Computed values

Ge1 Sc2 Se1 Te3 in Imm2, +1.5% strain applied along the [010] axis by PET-OMAD-S+D3(BJ) (machine-learned potential) => cell volume per atom 25.7 Å³/atom
As5 Mo3 Ta1 W1 in P3m1 by PBEsol => cell volume per atom 16.1 Å³/atom
I1 Na1 in Fm-3m, (111)-plane biaxial strain: -0.5% by AM05 => cell volume per atom 34.0 Å³/atom [experiment: unstrained I1 Na1 (Fm-3m): volume = 33.90 Å³/atom (diffraction)]
Cd1 La1 Li1 P2 in Pmmm, at 2.5 GPa by PBE => cell volume per atom 19.5 Å³/atom
C4 Nb1 Ta3 in C2/m, -0.8% strain applied along the [010] axis by PBEsol => cell volume per atom 10.9 Å³/atom
NaLiNb2O6 in R3 by SevenNet-0 (machine-learned potential) => cell volume per atom 12.0 Å³/atom
Cd1 Hg1 S2 in P-4m2 by rSCAN => cell volume per atom 25.7 Å³/atom
Co6 Ge6 Mg1 in P6/mmm, (0001)-plane biaxial strain: -3% by PBEsol => cell volume per atom 12.1 Å³/atom [experiment: unstrained Co6 Ge6 Mg1 (P6/mmm): volume = 13.27 Å³/atom (diffraction)]
RuCo2Ni2Si10 in I4mm, at 8 GPa by PBEsol => cell volume per atom 12.6 Å³/atom
PbZnSSe in P-6m2 by rev-vdW-DF2 => cell volume per atom 29.4 Å³/atom
tetragonal HfO2 by PBE => cell volume per atom 11.3 Å³/atom [experiment: HfO2 (P21/c): volume = 11.53 Å³/atom (diffraction)]
O5 W1 Zr1 in Pm, (001)-plane biaxial strain: +1% by PET-MAD-S 1.6 (machine-learned potential) => cell volume per atom 13.8 Å³/atom